{"formula": "Ni2CoSbO6", "sg": "P1", "xc": "r2SCAN+U", "average volume per atom [A^3/atom]": 10.4}
{"formula": "KNp4O12", "sg": "Im-3m, no. 229", "xc": "r²SCAN", "average volume per atom [A^3/atom]": 16.8}
{"formula": "C12H8BrCuN2", "sg": "P-1, no. 2", "xc": "r2SCAN+rVV10", "average volume per atom [A^3/atom]": 11.4, "experiment": "volume 12.07 Å³/atom (173 K, diffraction)"}
{"formula": "Co2PSi3", "sg": "P-4m2, no. 115", "xc": "r²SCAN", "average volume per atom [A^3/atom]": 12.4}
{"formula": "RbLiCoO3", "sg": "Cmcm", "xc": "r2SCAN+U", "average volume per atom [A^3/atom]": 12.5}
{"formula": "Ni2PtZr5", "sg": "I4/mcm, no. 140", "xc": "r²SCAN", "average volume per atom [A^3/atom]": 18.8}
{"formula": "F2OSi", "sg": "P21, no. 4", "xc": "r2SCAN+rVV10", "average volume per atom [A^3/atom]": 13.2}
{"formula": "Mo2NaNpO8", "sg": "I-4, no. 82", "xc": "r2SCAN+U", "average volume per atom [A^3/atom]": 13.4}
{"formula": "Ag2GaMgTe4", "sg": "I-4, no. 82", "xc": "r2SCAN+rVV10", "average volume per atom [A^3/atom]": 31.1}
{"formula": "TaNiRhGa", "sg": "I-4m2", "xc": "r²SCAN", "average volume per atom [A^3/atom]": 14.0}
{"formula": "Cu2NbZr3", "sg": "P4/mmm, no. 123", "xc": "r²SCAN", "average volume per atom [A^3/atom]": 18.4}
{"formula": "Ca3Ge2Zn", "sg": "Pnma, no. 62", "xc": "r²SCAN", "average volume per atom [A^3/atom]": 25.3}
{"formula": "Co4HfSi2", "sg": "P42/mnm, no. 136", "xc": "r²SCAN", "average volume per atom [A^3/atom]": 12.4}
{"formula": "C3La2Mn2", "sg": "C2/m, no. 12", "xc": "r²SCAN", "average volume per atom [A^3/atom]": 14.6}
{"formula": "N4O2Sr3Ta2", "sg": "I4/mmm, no. 139", "xc": "r²SCAN", "average volume per atom [A^3/atom]": 15.2}
{"formula": "CaP2Pd5Y", "sg": "P4/mmm, no. 123", "xc": "r²SCAN", "average volume per atom [A^3/atom]": 16.7}
{"formula": "Ce2Rb3S6Tb", "sg": "C2/m, no. 12", "xc": "r2SCAN+rVV10", "average volume per atom [A^3/atom]": 28.8}
{"formula": "Ni24Pt5", "sg": "I-43m, no. 217", "xc": "r²SCAN", "average volume per atom [A^3/atom]": 11.5}
{"formula": "Br2Pd", "sg": "C2/c, no. 15", "xc": "r2SCAN+rVV10", "average volume per atom [A^3/atom]": 26.8, "experiment": "volume 27.39 Å³/atom (diffraction)"}
{"formula": "C6H10N18O4", "sg": "P21/c, no. 14", "xc": "r2SCAN+rVV10", "average volume per atom [A^3/atom]": 9.6, "experiment": "volume 9.88 Å³/atom (173 K, diffraction)"}
{"formula": "Pt5Sc4Zr", "sg": "P4/mmm, no. 123", "xc": "r²SCAN", "average volume per atom [A^3/atom]": 17.9}
{"formula": "Cu3Sn", "sg": "I4/mmm, no. 139", "xc": "r²SCAN", "average volume per atom [A^3/atom]": 14.0, "experiment": "Cu3Sn (Cmcm): volume 14.29 Å³/atom (293 K, diffraction)"}
{"formula": "As4Cu3O16Zn3", "sg": "P21/c, no. 14", "xc": "r²SCAN", "average volume per atom [A^3/atom]": 12.0}
{"formula": "Co5P3Tm", "sg": "Pnma, no. 62", "xc": "r²SCAN", "average volume per atom [A^3/atom]": 11.9}
{"formula": "Nb13In2", "sg": "P-1", "xc": "r²SCAN", "average volume per atom [A^3/atom]": 18.4}
{"formula": "K5TlF8", "sg": "I-4", "xc": "r²SCAN", "average volume per atom [A^3/atom]": 15.8}
{"formula": "MgO3Pb", "sg": "R3c, no. 161", "xc": "r²SCAN", "average volume per atom [A^3/atom]": 12.1}
{"formula": "La6BiAs2P3", "sg": "C2/m", "xc": "r2SCAN+rVV10", "average volume per atom [A^3/atom]": 29.6}
{"formula": "GeRh6V", "sg": "P4/mmm, no. 123", "xc": "r²SCAN", "average volume per atom [A^3/atom]": 13.6}
{"formula": "C5H8N6O", "sg": "P-1, no. 2", "xc": "r2SCAN+rVV10", "average volume per atom [A^3/atom]": 8.5, "experiment": "volume 8.69 Å³/atom (98 K, diffraction)"}
{"formula": "Th6Mn23-type Co23Hf6", "xc": "r²SCAN", "average volume per atom [A^3/atom]": 12.8}
{"formula": "AlC2GeV4", "sg": "P-6m2, no. 187", "xc": "r²SCAN", "average volume per atom [A^3/atom]": 11.8}